Simulation summary

Task: estimate the DFT (PBEsol) result for β-Li3Sb (+3% biaxial strain parallel to (001)).
Answer: volume 18 Å³/atom
Measurements on unstrained Li3Sb (Fm-3m) find a volume of 17.75 Å³/atom (diffraction).

Q: What does optB88-vdW give for L10 AuCu [P4/mmm, tetragonal] ([001] axis strained uniaxially by -2.4%)?
A: The volume is 15 Å³/atom.
When unstrained AuCu (P4/mmm) is measured, the volume is 14.39 Å³/atom (diffraction).

Task: estimate the DFT (PBEsol) result for KBrF2 [C2/m].
Answer: volume 23 Å³/atom

Task: estimate the DFT-LDA result for In3GaPAs3 [R3m, rhombohedral].
Answer: volume 25 Å³/atom

Task: estimate the rVV10 result for MoO2F2 [Pmc21, orthorhombic].
Answer: volume 20 Å³/atom

Task: estimate the PET-OMat-S (machine-learned potential) result for W2Mo2Ru3Pt [Cmm2, orthorhombic].
Answer: volume 15 Å³/atom

Q: What does r2SCAN+D4 give for Al3BN4 [P-43m] (-0.5% biaxial strain in the (110) plane)?
A: The volume is 9 Å³/atom.

Task: estimate the r2SCAN meta-GGA result for TiCu3 [P4/mmm].
Answer: volume 13 Å³/atom

Q: What does HSE06 hybrid DFT give for RbZnGaBr6 [P312, trigonal]?
A: The volume is 34 Å³/atom.

Task: estimate the DFT (PBEsol) result for VTiTaC3 [C2, monoclinic] (remark: doubtful: it relaxed to a cell whose proportions differ from the given one's by over 8%).
Answer: volume 10 Å³/atom

Task: estimate the PET-MAD-S 1.6 (machine-learned potential) result for Sr3Zn [P4/mmm].
Answer: volume 42 Å³/atom

Task: estimate the DFT (PBEsol) result for Pb4HgSe2Te3 [R3m].
Answer: volume 30 Å³/atom

Q: What does PET-MAD-S 1.6 (machine-learned potential) give for cubic MgZrF6?
A: The volume is 16 Å³/atom.

Q: What does HSE06 hybrid DFT give for Pb7Se6Te [R3m, rhombohedral]?
A: The volume is 40 Å³/atom.

Q: What does DFT (PBEsol) give for Cu2GeS3 [P31m, trigonal]?
A: The volume is 18 Å³/atom.

Task: estimate the HISS result for Cu5Si [P-62m, hexagonal] ([11-20] axis strained uniaxially by -1%).
Answer: volume 12 Å³/atom

Q: What does PET-OMAD-S (machine-learned potential) give for Sc2GaN3 [I4/mmm] (+1% biaxial strain in the (001) plane)?
A: The volume is 11 Å³/atom.

Task: estimate the HSE06+D3 result for Mg4Cl3FAt4 [I-42m, tetragonal].
Answer: volume 28 Å³/atom

Q: What does r2SCAN meta-GGA give for LaPbO2Cl [I4mm, tetragonal]?
A: The volume is 21 Å³/atom.

Task: estimate the PET-MAD-S 1.6 (machine-learned potential) result for ZnGeAs2 [P-4m2, tetragonal].
Answer: volume 23 Å³/atom
In experiments on ZnGeAs2 (I-42d), the volume is 22.40 Å³/atom (diffraction).

Task: estimate the HSEsol+SOC result for SnSiGe4N8 [Pm, monoclinic].
Answer: volume 12 Å³/atom

Q: What does rSCAN give for ScAlGe [P-62m]?
A: The volume is 18 Å³/atom.

Task: estimate the DFT (PBEsol) result for ScAlO3 [R-3, rhombohedral].
Answer: volume 10 Å³/atom
Experiment gives ScAlO3 (Pnma) a volume of 9.30 Å³/atom (293 K, diffraction).

Task: estimate the PET-OMAD-S+D3(BJ) (machine-learned potential) result for ordered Sn0.125Si0.875C [P-4m2, tetragonal].
Answer: volume 11 Å³/atom

Q: What does PET-OMat-S (machine-learned potential) give for CrCu5 [Cmmm, orthorhombic] (remark: not the ground state)?
A: The volume is 12 Å³/atom.

Task: estimate the TM result for Co3Si [P63/mmc, hexagonal] (+1% biaxial strain parallel to (10-10)).
Answer: volume 10 Å³/atom

Task: estimate the PET-OMAD-S (machine-learned potential) result for Hf5BN4 [I4/m, tetragonal] (under an applied pressure of 1.5 GPa).
Answer: volume 12 Å³/atom

Q: What does DFT (PBEsol) give for α-B [R-3m] (+1.2% biaxial strain in the (0001) plane)?
A: The volume is 7 Å³/atom.
In the lab, unstrained B (R-3m) shows a volume of 7.32 Å³/atom (diffraction).

Task: estimate the vdW-DF-cx result for W2IrCu [I4/mmm, tetragonal].
Answer: volume 14 Å³/atom

Q: What does DFT-LDA give for W2Rh [Fd-3m]?
A: The volume is 16 Å³/atom.

Task: estimate the mBEEF result for TaMoW6 [P4/mmm, tetragonal].
Answer: volume 16 Å³/atom

Q: What does DFT (PBEsol) give for In5Sn [C2]?
A: The volume is 26 Å³/atom.